According to DFT-r2SCAN, CrB (Cmcm) (+0.75% shear strain between [001] and [010]) has a lowest Γ-point phonon frequency excluding acoustic modes (imaginary reported as negative) of 287.6 cm⁻¹.
At the DFT-HSE06 level, Ga5P4Sb (I-4m2) shows a lowest Γ-point phonon frequency excluding acoustic modes (imaginary reported as negative) of 58.58 cm⁻¹.
At the PET-OMat-S (machine-learned potential) level, wurtzite AlN (P63mc) (+1% uniaxial strain along [0001]) shows a lowest Γ-point phonon frequency excluding acoustic modes (imaginary reported as negative) of 233.3 cm⁻¹, a mean phonon thermal conductivity κ_ph at a temperature of 300 K of 263.7 W/m-K, a lattice thermal conductivity perpendicular to the c axis at 300 K of 273.1 W/m-K, a lattice contribution to the c-axis thermal conductivity at 300 K of 244.8 W/m-K and an average lattice thermal conductivity of the isotopically pure crystal at 300 K of 264.0 W/m-K. As measured, unstrained AlN (P63mc) has a thermal conductivity of 170 W/(m K) (manufacturer's data) and a thermal conductivity of 285 W/(m K) (295 K). As measured, unstrained AlN (wurtzite, P63mc) has a thermal conductivity of 260 W/(m K).
At the DFT-PBEsol level, chalcopyrite CdSb2Sn ((100)-plane biaxial strain: +2.4%) (remark: doubtful: differences from other cells or methods may come from unequal k-meshes, smearings or other settings) shows a lowest Γ-point phonon frequency excluding acoustic modes (imaginary reported as negative) of 32.67 cm⁻¹.
According to DFT-HSE06, Cu2InScSe3S (P1) has a lowest Γ-point phonon frequency excluding acoustic modes (imaginary reported as negative) of 57.39 cm⁻¹.
At the DFT-PBEsol level, HfO3Zn (R3c) (in the ZnTiO3 lattice) shows a lowest Γ-point phonon frequency excluding acoustic modes (imaginary reported as negative) of 122.1 cm⁻¹, an average ε_∞ of 4.775, a n_avg (long-wavelength limit, mean over directions) of 2.185 and an optical birefringence (extraordinary minus ordinary) of -0.045.
According to DFT-r2SCAN, Br4RaSr (R-3m) ((0001)-plane biaxial strain: +2%) has a lowest Γ-point phonon frequency excluding acoustic modes (imaginary reported as negative) of 41.10 cm⁻¹, an average ε_∞ of 3.026, a n_avg (long-wavelength limit, mean over directions) of 1.740 and an optical birefringence (extraordinary minus ordinary) of -0.002.
According to DFT-PBEsol, As2Ga3In3Sb4 (P3m1) has a lowest Γ-point phonon frequency excluding acoustic modes (imaginary reported as negative) of 24.52 cm⁻¹.
At the HISS level, gamma'-molybdenum monocarbide (P6_3/mmc) (external pressure of 8 GPa) shows a lowest Γ-point phonon frequency excluding acoustic modes (imaginary reported as negative) of 165.4 cm⁻¹.
At the DFT-PBEsol level, BaCu2LaSb2 (P-3m1) shows a lowest Γ-point phonon frequency excluding acoustic modes (imaginary reported as negative) of 73.18 cm⁻¹, a phonon-limited basal-plane resistivity at 300 K of 64.69 micro-ohm cm, a c-axis ρ_e-ph at 300 K of 870.6 micro-ohm cm, a λ_ep of 0.384 and an electron MFP at 300 K of 3.320 nm.
At the DFT (LDA) level, Br6Mo (P-31m) (external pressure of 1.5 GPa) shows a lowest Γ-point phonon frequency excluding acoustic modes (imaginary reported as negative) of 55.67 cm⁻¹.
At the DFT-HSE06 level, BaLa2Zn2 (Cmmm) (on the lattice of BaCa2Zn2) shows a lowest Γ-point phonon frequency excluding acoustic modes (imaginary reported as negative) of 34.46 cm⁻¹.